Within LAK, a (101)-oriented surface of TlSe (thallium monoselenide) (I4/mcm) (slab thickness = 10.3 Å) is found to have an electron affinity of 4.28 eV. A sheet of HfSn2Se6 (C2/m) (1 layer) was studied in PBE+D3(BJ), where its electron affinity equals 5.51 eV. Within PBEsol, the (001) surface of clinopyroxene MgGeO3 (C2/c) (10.2 Å film) is found to have an electron affinity of 3.77 eV. The (110) surface of anatase HfO2 (I41/amd) (7.1 Å film) was studied in AM05, where its electron affinity equals 2.24 eV. In experiments on HfO2 (phase not stated), the electron affinity is 2.5 eV. Within PBE, a sheet of WMoO4 is found to have an electron affinity of 5.32 eV. the Al<sub>2</sub>BN<sub>3</sub> (100) surface (Cmc2<sub>1</sub>) (slab thickness = 13.4 Å) was studied in PBE, where its electron affinity equals 2.05 eV. the Ge<sub>2</sub>SbAuTe<sub>5</sub> (11-20) surface (P3m1) (slab thickness = 6.5 Å) was studied in PBEsol, where its electron affinity equals 4.41 eV. Within PBE0@PBE, an ultrathin sheet of BiSbSeTe<sub>2</sub> (R3m) (2-layer) (remark: doubtful) is found to have an electron affinity of 4.07 eV. Within r2SCAN, the LiNbO3-type lithium tantalate (11-20) surface (slab thickness = 5.2 Å) is found to have an electron affinity of 2.15 eV. Within HSE06, the (11-20) surface of Cs2O (R-3m) (10.7 Å film) is found to have an electron affinity of 1.35 eV. Measurements on Cs2O (R-3m) find an electron affinity of 0.6 eV (approximate). Within PBE, the MgCaH<sub>4</sub> (100) surface (P2<sub>1</sub>/m) (slab thickness = 5.8 Å) is found to have an electron affinity of 2.88 eV. Within HSE06@PBE, the (100) surface of NaInSeTe (C2/m) (12.0 Å film) is found to have an electron affinity of 3.81 eV. A (110)-oriented surface of diamond (carbon) (hydrogen-terminated film, 7.5 Å thick) was studied in PBE+D3(BJ), where its electron affinity equals 1.05 eV. The (11-20) surface of rhombohedral Bi (R-3m) (6.9 Å film) was studied in PBE, where its electron affinity equals 4.27 eV. Within PBE0@PBE, an ultrathin sheet of alpha-tin selenide (2-layer) is found to have an electron affinity of 2.98 eV. In experiments on SnSe (orthorhombic (GeS-type, Pnma)), the electron affinity is 4.03 eV ((100) face, photoemission plus optical absorption). the TaGe<sub>2</sub>Sb (11-20) surface (R3m) (slab thickness = 3.7 Å) was studied in PBEsol, where its electron affinity equals 4.41 eV. Within rVV10, the (110) surface of SnS2 (I-42d) (10.9 Å film) is found to have an electron affinity of 5.23 eV. In the lab, SnS2 (P-3m1) shows an electron affinity of 4.24 eV. The (010) surface of Ge2Sb2Te5 (Cm) (6.0 Å film) was studied in AM05, where its electron affinity equals 3.74 eV. An ultrathin sheet of Bi<sub>2</sub>Sb<sub>3</sub>AsSe<sub>2</sub>Te<sub>7</sub> was studied in PBE (remark: doubtful), where its electron affinity equals 4.66 eV. Within PBE0@PBE, the Rb<sub>4</sub>HCl<sub>3</sub> (110) surface (P4/mmm) (slab thickness = 16.2 Å) is found to have an electron affinity of 0.51 eV. Within LDA, the diamond cubic silicon (111) surface (hydrogen-terminated film, 6.3 Å thick) is found to have an electron affinity of 3.70 eV. A sheet of InGaSeTe (Cm) (1 layer) was studied in optB88-vdW (remark: doubtful), where its electron affinity equals 4.60 eV. Within rSCAN, the (0001) surface of hexagonal diamond Sn (P63/mmc) (3.8 Å film, hydrogen-capped) is found to have an electron affinity of 4.11 eV. Within revPBE, the P<sub>S</sub> defect in a sheet of MoSTe (8.33% P doping) (remark: doubtful) is found to have an electron affinity of 4.10 eV. An ultrathin sheet of ordered MoSe<sub>0.5</sub>S<sub>1.5</sub> (Cm) (thickness 1 layer) was studied in r2SCAN+rVV10 (remark: doubtful), where its electron affinity equals 3.94 eV. Within HSE06@PBE, the cubic aluminum phosphide (110) surface (slab thickness = 9.7 Å) is found to have an electron affinity of 4.51 eV. Within HSEsol, the HfNF (100) surface (Pmn2<sub>1</sub>) (slab thickness = 6.6 Å) is found to have an electron affinity of 2.41 eV. Within PBE, an ultrathin sheet of Si<sub>2</sub>Ge<sub>2</sub>H (outermost H replaced by Cl) is found to have an electron affinity of 5.24 eV. the ordered Sc<sub>0.8</sub>Al<sub>0.2</sub>N (110) surface (I4/mmm) (slab thickness = 4.5 Å) was studied in PBE, where its electron affinity equals 2.66 eV. the ordered Si<sub>0.5</sub>Ge<sub>0.25</sub>Sn<sub>0.25</sub> (11-20) surface (R3m) (hydrogen-terminated film, 6.1 Å thick) was studied in PBE, where its electron affinity equals 3.23 eV. Within PBEsol, the Ga<sub>3</sub>P<sub>2</sub>As (100) surface (Imm2) (slab thickness = 3.9 Å) is found to have an electron affinity of 3.78 eV. the AlIn<sub>2</sub>PAs<sub>2</sub> (010) surface (Cm) (slab thickness = 6.3 Å) was studied in PBE, where its electron affinity equals 4.58 eV.